Fe2O6Y (space group P-31m, #162) / SevenNet-l3i5 (machine-learned potential) / elastic constant C44 55.19 GPa / maximum zone-centre phonon frequency ω_max of the modelled cell 535.2 cm^-1 / Hill-averaged Poisson ratio 0.193 / polycrystalline longitudinal sound velocity 5.290 km s⁻¹ / shear sound speed (polycrystalline) 3.265 km s⁻¹ / Debye temperature from elastic wave velocities 473.6 K
Br2Cl4Rb2Zr(010) surface (space group C2/m, #12), film thickness 10.9 Å / HSEsol / calculated band gap 4.5 eV; vs observed: bulk Br2Cl4Rb2Zr (alloy, Fm-3m): optical gap 3.78 eV (optical band gap)
As2CsCu2Rb3 (space group Pm, #6), Sn_As defect (9-fold site), dopant: Sn, 25% / r2SCAN meta-GGA / calculated highest occupied to lowest unoccupied eigenvalue gap 0.272 eV
ZrNbCo4 (space group F-43m), neutral Co vacancy, 24-atom cell / TM (remark: doubtful) / electronic density of states near the Fermi level (within about 0.4 eV) 1.374 states/eV per atom / spin polarization near the Fermi level -13.93 % / total spin magnetic moment of the cell 5.081 μ_B / largest local spin magnetic moment μ_spin 1.072 μ_B
AlVO4 (space group Cmcm) / HSE06 hybrid DFT / formation energy -2.7 eV/atom
ordered Mg0.5Cd0.5Te (space group C2/m, #12) / BLYP / electronic density of states near the Fermi level (within about 0.2 eV) 0.325 states/eV per atom
Cd2S2SeSn(11-20) surface (space group P3m1, #156), film thickness 7.9 Å / GGA-PBEsol / EA 4.0 eV
Cd6SSe2Te3 (space group Pmm2, #25), neutral S_i defect, supercell of 24 atoms / DD-RSH-CAM / calculated widest gap in the density of states around EF 1.844 eV / calculated highest occupied to lowest unoccupied eigenvalue gap 1.844 eV
MnNiPd6S8 (space group P2/m, #10) / r2SCAN meta-GGA / average distance between Ni and its 4 nearest neighbours 2.206 angstrom / average distance between Mn and its 4 nearest neighbours 2.361 angstrom
InAsS3, Ti substituting for As in a sheet, 1 in 4 / HSE06 hybrid DFT (remark: doubtful) / EA 4.9 eV
AgCa4CuN2(110) surface (space group Amm2, #38), film thickness 7.1 Å / HISS (remark: doubtful: it includes the strain energy of another functional's geometry) / E_surf 1.3 J m-2
Y4ScCu5 (space group P4/mmm), (110) surface, 7.2 Å film / DFT-LDA (remark: doubtful: it includes the strain energy of another functional's geometry) / E_surf 1.4 J m-2